First-principles data

Mg3InGaO6 (R3m, no. 160) / SevenNet-l3i5 (machine-learned potential) / formation enthalpy -2.24 eV atom⁻¹
ordered Mg0.5Hg0.5Se (R3m, no. 160) / PET-MAD-S 1.6 (machine-learned potential) / volume per atom 28.0 Å3/atom
K5AuPSb (P6_3mc, no. 186) / DFT (LDA) (remark: doubtful) / m_h* (harmonic average over directions) 2.066 m_e
LuBiIn2O6 (P-3m1) / MACE-MPA-0 (machine-learned potential) / formation enthalpy -2.13 eV atom⁻¹
β-quartz GeO2, at 8 GPa / HSE06@PBE / computed band gap 5.53 eV [experimental value: GeO2 (amorphous) at ambient pressure: optical gap 5.6 eV (absorption edge, fused glass)]
rock-salt YN, +1.6% uniaxial strain along [110], other dimensions held / GW (G0W0 from PBE) / computed smallest valence-to-conduction band gap at the same k-point 0.974 eV [experimental value: unstrained YN (Fm-3m): smallest direct gap 1.45 eV (powder, optical absorption edge)]
cubic perovskite YAlO3 (Pm-3m, no. 221) / DFT (PBEsol) / electron effective mass m* 0.46 m_e
PtNiAu2 (P2/m, no. 10) / DFT (PBEsol) / formation enthalpy 0.09 eV atom⁻¹
GeSi5 (P3m1, no. 156) / DFT (PBE) / modulus of rigidity (Hill average) 60.29 GPa / aggregate Young's modulus Y (VRH) 145.9 GPa / stiffness matrix element C11 171.6 GPa / stiffness matrix element C12 44.61 GPa / stiffness matrix element C13 35.61 GPa
SnCdO2 (P4mm, no. 99), at 2 GPa / vdW-DF-cx / volume per atom 18.0 Å3/atom
tetragonal BaNi2As2, at 1.5 GPa / RPBE / average DOS within approximately ±0.2 eV of the Fermi level 0.771 states/eV per atom
CdTe / PBE+D3(BJ) (remark: without LO-TO splitting) / maximum zone-center phonon frequency (no LO-TO splitting) 142 1/cm [experimental value: highest zone-centre phonon 141 cm⁻¹ (Raman scattering)]